GeSiC2 (R3m) by PBEsol → mean atomic volume 11 Å³ per atom
hexagonal pentatantalum trisilicide, (0001)-plane biaxial strain: -2% by PBE → mean atomic volume 16 Å³ per atom [experiment: unstrained Ta5Si3 (I4/mcm): volume 15.44 Å³/atom (diffraction)]
Mg6InSn (P4/mmm) by PBE → mean atomic volume 23 Å³ per atom
MgZn2O3 (Cmc21), -2% biaxial strain in the (010) plane by rigid-ion Morse (force field) → mean atomic volume 12 Å³ per atom
NbWSi4 (P21/m), (001)-plane biaxial strain: -1.2% by PBEsol → mean atomic volume 14 Å³ per atom
Li3CuB4C4 (P2/m) by PET-OMat-S (machine-learned potential) → mean atomic volume 8 Å³ per atom
ordered PbSe0.6Te0.4 (C2/m), (001)-plane biaxial strain: -0.5% by PBEsol → mean atomic volume 30 Å³ per atom
RuPd (R-3m) by r²SCAN → mean atomic volume 14 Å³ per atom
InGaS3 (R3c) by PET-OMat-S (machine-learned potential) → mean atomic volume 21 Å³ per atom
TaW2 (Fmmm), +2.4% strain applied along the [001] axis by PBEsol → mean atomic volume 16 Å³ per atom
LuAgPF (R3m) by PBE+D3(BJ) → mean atomic volume 16 Å³ per atom
Sn3N4 (tin(IV) nitride) (I-43d), under 20 GPa by PBEsol → mean atomic volume 11 Å³ per atom